DFT results

## NiAs-type SnCu
PBE results
atomic volume: 19.3 Å³/atom
expt.: volume = 19.33 Å³/atom (diffraction)